- zinc-blende AlAs (space group F-43m), at 3 GPa: SCAN mean atomic volume 22.0 Å^3/atom [experiment: AlAs (F-43m) at ambient pressure: volume = 22.67 Å³/atom (diffraction)]